Computed values

Crystal & Space group & System & expt. & Theory & Remark & Result \\
\hline
Li2SrGeSe4 & I-42m & at 1.5 GPa & - & HSE06 & - & calculated smallest direct gap 2.219 eV; median energy of the optical transitions 6.676 eV \\
WNi5Al4 & P4/mmm & biaxial ε∥ = +3%, (001) plane & - & r²SCAN & doubtful & energy relative to the unstrained cell 14.18 meV/atom \\
Y2Sb & P4/nmm & - & - & vdW-DF-cx & - & calculated band gap 0.00 eV \\
K3AsP2 & C2/c & +1.6% uniaxial strain along [100] & - & PBEsol & - & longest distance from K to its first shell of neighbours 3.680 Å; mean transverse strain -0.750 % \\
Ba2MnZnO2SeS & P3m1 & - & - & MACE-MPA-0 (machine-learned potential) & - & shear modulus (Hill average) 23.09 GPa; Young's modulus (Hill average) 60.13 GPa; elastic constant C11 86.03 GPa; elastic constant C12 43.35 GPa; elastic constant C13 32.72 GPa; elastic constant C33 70.91 GPa \\
HgAlInS2Te2 & C2 & - & - & PBEsol & - & volume 28.6 Å³ per atom \\
ThFe2Si2 & I4/mmm & - & - & PET-OMat-S (machine-learned potential) & - & lowest optical phonon at the zone centre (negative if imaginary) 128.1 cm⁻¹ \\
HfZrC2 & P63/mmc & - & - & WC & - & calculated band gap 0.00 eV \\
AgAlSe2 (silver aluminum diselenide) & Pna21 & lattice parameters set to AgAlS2 values & unstrained AgAlSe2 (I-42d): band gap = 2.7 eV (powder, diffuse reflectance) & TM & doubtful: a control may not isolate what it is meant to, or may not be quite as described & calculated band gap 2.15 eV \\
GdNaS2 & R-3m & - & volume = 23.27 Å³/atom (diffraction) & r²SCAN & - & volume 23.1 Å³ per atom \\
Bi2TeO6 & Cmce & uniaxial strain ε = +1% along [010] & - & r²SCAN & - & calculated band gap 2.02 eV \\
Ba2LaRuO6 & R-3 & - & - & vdW-DF2 & - & magnetic moment 0.30 μB per atom \\